Simulation summary

At the PET-OMat-S (machine-learned potential) level, D0a NbPt3 shows an average volume per atom of 16 Å³ per atom. Experimentally, NbPt3 (P21/m) has a volume of 15.35 Å³/atom (diffraction).